DFT results

In$_{2}$Ga$_{2}$SeTe$_{3}$ (R3m), under biaxial strain of -2.4% in the (0001) plane by PBEsol -> calculated electronic band gap 0.00 eV
Li14Mn2O9 (P-3), +1% biaxial strain in the (0001) plane by r2SCAN+rVV10 -> magnetic moment 0.40 μ_B/atom
Pt$_{2}$Al (Pnma), under biaxial strain of +1.5% in the (100) plane by r2SCAN -> cell volume per atom 14.8 Å^3/atom
VNbO$_{5}$ (P4/nmm), +0.75% strain applied along the [100] axis by vdW-DF3-opt1 -> calculated electronic band gap 1.35 eV
MoAu$_{2}$ (Cmcm) by PET-OMat-S (machine-learned potential) (remark: without LO-TO splitting) -> maximum zone-center phonon frequency (no LO-TO splitting) 212 cm-1
Cu$_{3}$SbSe$_{4}$ (Pmm2) by HSE06 (remark: doubtful: it includes the strain energy of another functional's geometry) -> E − E(I-42m ordering) 116.8 meV atom⁻¹
Cs2CeI6 (#225) by r2SCAN -> polycrystalline shear modulus in the Voigt-Reuss-Hill approximation 4.76 GPa, VRH Young's modulus 12.19 GPa, second-order elastic constant C$_{11}$ 13.83 GPa, second-order elastic constant C$_{12}$ 7.05 GPa, second-order elastic constant C$_{44}$ 5.97 GPa
VPt3 (P63/mmc) by r2SCAN+rVV10 -> electronic density of states near the Fermi level (within about 0.2 eV) 0.888 states/eV per atom, spin polarization P close to the Fermi level 50.69 %, highest spin moment of any atom 1.168 Bohr magnetons, total energy with respect to the Pm-3m structure 26.36 meV atom⁻¹ [measured: VPt3 (phase not stated): ordered moment 1 μB (for V, 1.7 K, atomically ordered)]
SmZn2Ge2 (I4/mmm) by PBEsol -> E$_{f}$ -0.45 eV per atom
Re$_{3}$FePdNi$_{3}$ (P4mm) by SCAN+rVV10 (remark: doubtful: it includes the strain energy of another functional's geometry) -> E$_{f}$ 0.06 eV per atom
CaNb$_{2}$S$_{6}$ (C2/m) by MS-B86bl -> E$_{f}$ -0.98 eV per atom
Ba$_{2}$SrTi$_{3}$O$_{9}$ (Amm2) by rigid-ion Morse (force field) (remark: doubtful; without LO-TO splitting) -> maximum zone-center phonon frequency (no LO-TO splitting) 695 cm-1
C$_{9}$Fe$_{3}$O$_{9}$Te$_{2}$ (P-1), under 0.5 GPa by rMS-RPBEl (remark: doubtful) -> directionally averaged hole effective mass (harmonic mean) 3.857 m_0
Ca$_{4}$SnGeTe$_{6}$ (C2/m) by revTPSS -> directionally averaged hole effective mass (harmonic mean) 0.328 m_0
NiIr$_{2}$Cu$_{3}$ (Pmmm) by PBEsol -> lowest q = 0 optical phonon frequency ν$_{opt}$ (minus sign if imaginary) 75.80 cm-1
RbPbBi (P6$_{3}$mc) by r2SCAN+D3(BJ) -> calculated electronic band gap 0.42 eV
Ba$_{2}$TaNbO$_{7}$ (Amm2) by SevenNet-l3i5 (machine-learned potential) -> E$_{f}$ -2.91 eV per atom
KNaCdSnS$_{4}$ (I-4) by LAK (remark: doubtful: it includes the strain energy of another functional's geometry) -> E$_{f}$ -1.08 eV per atom
CuZnAs (P6$_{3}$mc), -4.5% (11-20) biaxial strain, out-of-plane dimension fixed by SevenNet-0 (machine-learned potential) -> elastic strain energy 37.28 meV atom⁻¹, half-trace of the in-plane stress tensor (compression negative) -7.985 GPa
NbCr$_{3}$C$_{2}$N$_{2}$ (C2/m) by r2SCAN -> E$_{f}$ -0.30 eV per atom
HfS$_{3}$ (P2$_{1}$/m), -0.5% strain applied along the [010] axis by HSE06+D3 -> length of lattice vector a 5.083 Å, cell parameter along the b axis 3.560 Å, lattice parameter c 9.139 Å, ρ$_{calc}$ 5.555 g/cm3, average distance from each atom to its closest neighbor 2.311 Å, shortest Hf–X distance (X in the first shell) 2.566 Å [measured: HfS3 (monoclinic ZrSe3-type, P21/m): a = 5.114, b = 3.608, c = 8.974 Å (powder XRD, on the paper's own axes); unstrained HfS3 (P21/m): density 5.7 g/cm³]
Co$_{8}$Ga (I4/mmm) by MACE-MPA-0 (machine-learned potential) (remark: without LO-TO splitting) -> maximum zone-center phonon frequency (no LO-TO splitting) 230 cm-1
TiAu$_{4}$ (I4/m), under biaxial strain of -1% in the (001) plane by HSEsol -> elastic strain energy 1.135 meV atom⁻¹, half-trace of the in-plane stress tensor (compression negative) -1.171 GPa
ZrAgGe (I4/mmm) by HSE06 -> calculated electronic band gap 0.00 eV
BScN$_{2}$ (P-3m1) by r2SCANh -> calculated smallest valence-to-conduction band gap at the same k-point 1.056 eV
BaLuTe$_{2}$Cl (P4/mmm) by PET-MAD-S 1.6 (machine-learned potential) -> polycrystalline shear modulus in the Voigt-Reuss-Hill approximation 21.75 GPa, VRH Young's modulus 55.85 GPa, second-order elastic constant C$_{11}$ 87.80 GPa, second-order elastic constant C$_{12}$ 20.24 GPa, second-order elastic constant C$_{13}$ 16.60 GPa, second-order elastic constant C$_{33}$ 106.2 GPa
B$_{2}$S$_{2}$O$_{9}$ (C2), +1.5% (001) biaxial strain, out-of-plane dimension fixed by LDA -> CBM effective mass 1.03 m_0
Ga$_{2}$SiSe (I-42d), +1.5% shear, axes [100] and [001] by HSE06 -> calculated electronic band gap 1.73 eV
Au$_{2}$InSn$_{4}$ (R-3m) by PET-OMAD-S (machine-learned potential) -> polycrystalline shear modulus in the Voigt-Reuss-Hill approximation 6.66 GPa, VRH Young's modulus 19.26 GPa, second-order elastic constant C$_{11}$ 70.53 GPa, second-order elastic constant C$_{12}$ 56.74 GPa, second-order elastic constant C$_{13}$ 52.65 GPa, second-order elastic constant C$_{33}$ 75.85 GPa
BaV$_{5}$O$_{8}$ (P4/m) by HSE06 -> calculated electronic band gap 0.00 eV
Au$_{6}$NiBi (P4/mmm), at the lattice parameters of Pd$_{6}$NiBi by HSE03 -> calculated electronic band gap 0.00 eV
Pb$_{2}$BeZnSe$_{4}$ (Pmmm) by vdW-DF2 -> electronic density of states near the Fermi level (within about 0.2 eV) 0.466 states/eV per atom